{"compound": "Mo5N4W3", "space_group": "Pmm2, #25", "system": "neutral molybdenum vacancy (site 2 of 5), 24-atom cell, μ_i = μ_i(pure element)", "method": "DFT (r2SCAN)", "formation energy [eV]": 1.14}
{"compound": "Hf2MnRh", "space_group": "Fm-3m, #225", "system": "(110) surface, slab thickness = 6.7 Å", "method": "DFT (PBEsol)", "surface energy [J/m2]": 2.32}
{"compound": "CsRb3Se12", "space_group": "P1, #1", "method": "hybrid DFT (HSE06)", "mean distance from Rb to its 11 nearest neighbours [Å]": 3.863}
{"compound": "CaCl2H12O6", "space_group": "P321, #150", "system": "nitrogen-for-oxygen substitution (3-fold site), substitution level 1/12", "method": "DFT (PBEsol)", "remark": "doubtful", "theoretical widest gap near the Fermi level [eV]": 3.111}
{"compound": "HfN4NbZr2", "space_group": "P4/mmm, #123", "method": "DFT (r2SCAN)", "volume [Å³/atom]": 11.6}
{"compound": "Ag3Pt5Ta", "space_group": "Imm2, #44", "method": "DFT (PBEsol)", "density [g/cm³]": 17.47, "mean distance to the nearest neighbour [Å]": 2.728, "lattice constant a [Å]": 4.011, "lattice constant b [Å]": 8.340, "lattice constant c [Å]": 8.408, "mean distance from Pt to its 12 nearest neighbours [Å]": 2.811}
{"compound": "high-pressure clinoenstatite (MgO3Si)", "system": "carbon-for-oxygen substitution (4-fold site), substitution level 1/24", "method": "TM", "remark": "doubtful: it includes the strain energy of another functional's geometry", "substitution energy [eV]": 8.87}
{"compound": "Al5Ba4InSr", "space_group": "P-6m2, #187", "system": "yttrium-for-barium substitution (14-fold site), substitution level 1/12", "method": "DFT (r2SCAN)", "lattice constant a [Å]": 5.993, "lattice constant c [Å]": 11.06, "mean distance from the doped site to its 14 nearest neighbours [Å]": 3.482, "change in volume per atom [%]": -2.970}
{"compound": "Ni4Si4Ti2Zr", "space_group": "Immm, #71", "method": "PET-OMat-S (machine-learned potential)", "shear modulus (Hill average) [GPa]": 96.63, "Young's modulus (Hill average) [GPa]": 242.7, "highest zone-centre vibration of the computed cell [cm⁻¹]": 438.2, "Poisson's ratio (Hill average)": 0.256, "longitudinal speed of sound in a polycrystal [km/s]": 6.994, "transverse speed of sound in a polycrystal [km/s]": 4.005}
{"compound": "B33 HfPt", "system": "neutral hafnium vacancy, supercell size: 24 atoms", "method": "r2SCAN+SOC", "density of states within about 0.4 eV of the Fermi level [states/eV per atom]": 0.533}
{"compound": "wurtzite ZnS", "space_group": "P63mc", "method": "DD-RSH-CAM", "theoretical widest gap near the Fermi level [eV]": 4.009, "theoretical gap between filled and empty levels [eV]": 4.009, "experimental value": "band gap 3.91 eV (2H, 2 K, gap at Gamma)"}
{"compound": "Ce3Rh2", "space_group": "R-3, #148", "method": "SOGGA", "remark": "doubtful: it includes the strain energy of another functional's geometry", "formation energy [eV/atom]": -0.42}
{"compound": "zircon-type O4ScV", "system": "rhenium-for-vanadium substitution, substitution level 1/8", "method": "DFT (r2SCAN)", "remark": "doubtful: two programs disagree under PBEsol", "largest spin moment on one atom [μB]": 0.830}
{"compound": "In3Ga5P2As6", "space_group": "Cm", "system": "Bi substituting for As (site 2 of 6), 1 in 18", "method": "hybrid DFT (HSE06)", "remark": "doubtful: the cell isn't fully relaxed", "theoretical widest gap near the Fermi level [eV]": 0.539, "theoretical gap between filled and empty levels [eV]": 0.539}
{"compound": "γ′-Ni3Al", "space_group": "Pm-3m", "method": "r2SCAN+rVV10", "density of states within about 0.4 eV of the Fermi level [states/eV per atom]": 0.605, "spin polarisation near the Fermi level [%]": -50.94, "largest spin moment on one atom [μB]": 0.349, "experimental value": "ordered moment 0.075 μB (cubic Cu3Au type (L1_2), for Ni, magnetisation)"}
{"compound": "Ba5As2", "space_group": "P-1", "method": "vdW-DF3-opt2", "density of states within about 0.4 eV of the Fermi level [states/eV per atom]": 0.982}
{"compound": "Ce2Si7", "space_group": "Cmmm, #65", "method": "DFT (r2SCAN)", "lattice constant a [Å]": 7.029, "lattice constant b [Å]": 9.926, "lattice constant c [Å]": 4.455, "density [g/cm³]": 5.095, "mean distance to the nearest neighbour [Å]": 2.625, "shortest distance between two atoms [Å]": 2.501, "experimental value": "a = 7.089, b = 9.964, c = 4.487 Å (on the paper's own axes)"}
{"compound": "Cu9Zn2Zr", "space_group": "C2/m, #12", "system": "neutral copper vacancy (site 2 of 3), 36-atom cell, μ_i = μ_i(pure element)", "method": "PET-OMAD-S (machine-learned potential)", "formation energy [eV]": 0.95}
{"compound": "alpha-O2Pb", "space_group": "Pbcn, #60", "system": "(010) surface, slab thickness = 8.9 Å", "method": "DFT (LDA)", "theoretical band gap [eV]": 0.24, "experimental value": "bulk O2Pb (β, P42/mnm): optical gap 1.7 eV"}
{"compound": "Ti2GaN", "space_group": "R3m", "system": "(11-20) surface, 4.4 Å film", "method": "DFT (LDA)", "remark": "doubtful: it includes the strain energy of another functional's geometry", "surface energy [J/m2]": 2.44}
{"compound": "Ca4PdPt2", "space_group": "R-3m, #166", "system": "(10-11) surface, slab thickness = 8.3 Å", "method": "DFT (PBEsol)", "surface energy [J/m2]": 0.93}
{"compound": "RuO2", "space_group": "P42/mnm", "system": "Cd substituting for Ru, 12.5% Cd", "method": "DFT (r2SCAN)", "lattice constant a [Å]": 4.549, "lattice constant c [Å]": 3.117, "mean distance from the doped site to its 6 nearest neighbours [Å]": 2.188, "change in volume per atom [%]": 3.433}
{"compound": "Sb2Se2Te", "space_group": "R3m", "system": "Re substituting for Sb (next to 6 Se), 7.14% Re", "method": "rVV10", "net spin moment of the cell [μB]": 2, "largest spin moment on one atom [μB]": 1.210}
{"compound": "CsNaSb", "space_group": "I4/mmm, #139", "system": "(100) surface, slab thickness = 8.2 Å", "method": "DFT (r2SCAN)", "surface energy [J/m2]": 0.36}